Task: estimate the GGA-PBEsol result for Fr<sub>9</sub>Bi<sub>2</sub>Sb (Immm).
Answer: V/N 50.8 Å3/atom

Task: estimate the MACE-MPA-0 (machine-learned potential) result for LaRh<sub>2</sub>SiP (I4mm).
Answer: V/N 17.2 Å3/atom

Task: estimate the GGA-PBEsol result for NbRuP (Pnma).
Answer: V/N 13.9 Å3/atom

Q: What does r²SCAN give for PdAu<sub>4</sub>Sn (P-1)?
A: The V/N is 17.9 Å3/atom.

Task: estimate the r²SCAN result for Y<sub>3</sub>PdCu<sub>2</sub> (P4/mmm).
Answer: V/N 21.0 Å3/atom

Task: estimate the SevenNet-0 (machine-learned potential) result for Pd<sub>3</sub>AgCu<sub>3</sub>AuIn<sub>4</sub> (P3m1).
Answer: V/N 17.2 Å3/atom

Task: estimate the PET-MAD-S 1.6+D3(BJ) (machine-learned potential) result for ScAsS<sub>3</sub> (P2<sub>1</sub>/m).
Answer: V/N 21.4 Å3/atom

Task: estimate the HSE result for MgBe2Hg9S6Te6 (Cm).
Answer: V/N 28.0 Å3/atom

Q: What does r²SCAN give for Mn<sub>3</sub>Fe<sub>9</sub>CoNi<sub>2</sub> (Cm) (remark: doubtful)?
A: The V/N is 12.2 Å3/atom.

Q: What does r2SCAN+D3(BJ) give for P (P-3m1) (remark: doubtful: it relaxed to a cell whose proportions differ from the given one's by over 8%)?
A: The V/N is 21.1 Å3/atom.
When P (Cmce) is measured, the volume is 19.03 Å³/atom (293 K, diffraction).

Q: What does GGA-PBEsol give for CdS (P4<sub>2</sub>/mnm)?
A: The V/N is 26.1 Å3/atom.
When CdS (F-43m) is measured, the volume is 24.81 Å³/atom (diffraction).

Task: estimate the PET-OMat-S (machine-learned potential) result for La<sub>2</sub>NiN<sub>2</sub> (Fmmm).
Answer: V/N 17.1 Å3/atom

Task: estimate the r²SCAN result for Y<sub>4</sub>O<sub>3</sub> (Fmmm).
Answer: V/N 16.4 Å3/atom

Task: estimate the GGA-PBEsol result for Sc<sub>2</sub>InN<sub>3</sub> (P4/nmm).
Answer: V/N 11.6 Å3/atom

Task: estimate the GGA-PBEsol result for ZrSiO<sub>4</sub> (Pmn2<sub>1</sub>).
Answer: V/N 10.9 Å3/atom
Experiment gives ZrSiO4 (I41/amd) a volume of 10.97 Å³/atom (diffraction).

Task: estimate the MACE-MPA-0 (machine-learned potential) result for M-type GdTaO<sub>4</sub> (C2/c).
Answer: V/N 13.0 Å3/atom
In the lab, GdTaO4 (P2/c) shows a volume of 12.61 Å³/atom (diffraction).

Task: estimate the HSE03 result for Ti2WSi2 (P4/mbm).
Answer: V/N 14.6 Å3/atom

Q: What does r²SCAN give for Ru<sub>2</sub>Co<sub>3</sub> (C2/m)?
A: The V/N is 12.3 Å3/atom.

Task: estimate the GGA-PBEsol result for ordered In<sub>0.8</sub>Ga<sub>0.2</sub>As (I-4).
Answer: V/N 27.0 Å3/atom

Q: What does HSE give for Fr3KCl4 (Cmmm)?
A: The V/N is 42.8 Å3/atom.

Task: estimate the PET-OMat-S (machine-learned potential) result for ordered NbW<sub>0.5</sub>Mo<sub>0.5</sub>C<sub>2</sub> (P3m1).
Answer: V/N 11.1 Å3/atom

Q: What does rev-vdW-DF2 give for ordered CuBr<sub>0.5</sub>Cl<sub>1.5</sub> (Pm) (remark: doubtful)?
A: The V/N is 22.2 Å3/atom.

Q: What does HSE12 give for Ba<sub>2</sub>Mg<sub>2</sub>PbGe (Imma)?
A: The V/N is 31.6 Å3/atom.

Task: estimate the GGA-PBEsol result for Nb<sub>4</sub>AuSiC<sub>2</sub> (P-6m2).
Answer: V/N 14.2 Å3/atom

Task: estimate the r2SCAN+SOC result for Cs<sub>2</sub>Rb<sub>2</sub>HgBi<sub>2</sub> (R-3m).
Answer: V/N 55.0 Å3/atom

Task: estimate the r2SCAN+D3(BJ) result for ScSb<sub>3</sub>Se<sub>4</sub>Te<sub>2</sub> (Pm).
Answer: V/N 28.2 Å3/atom

Q: What does PET-OMat-S (machine-learned potential) give for Fe<sub>2</sub>Pt<sub>5</sub>Ni<sub>3</sub> (P4/mmm)?
A: The V/N is 13.6 Å3/atom.

Task: estimate the r²SCAN result for K<sub>2</sub>TeIBr<sub>3</sub> (Fmm2).
Answer: V/N 38.2 Å3/atom

Q: What does r²SCAN give for Pd<sub>8</sub>NiPt<sub>3</sub> (P1) (remark: doubtful)?
A: The V/N is 14.9 Å3/atom.

Task: estimate the r2SCAN+D3(BJ) result for Au<sub>2</sub>Cl<sub>3</sub>F (C2).
Answer: V/N 22.4 Å3/atom

Q: What does optB88-vdW give for BaSrNiSbO<sub>6</sub> (F-43m)?
A: The V/N is 13.1 Å3/atom.

Task: estimate the r²SCAN result for CaLa<sub>2</sub>Cu<sub>3</sub> (P4/mmm).
Answer: V/N 23.6 Å3/atom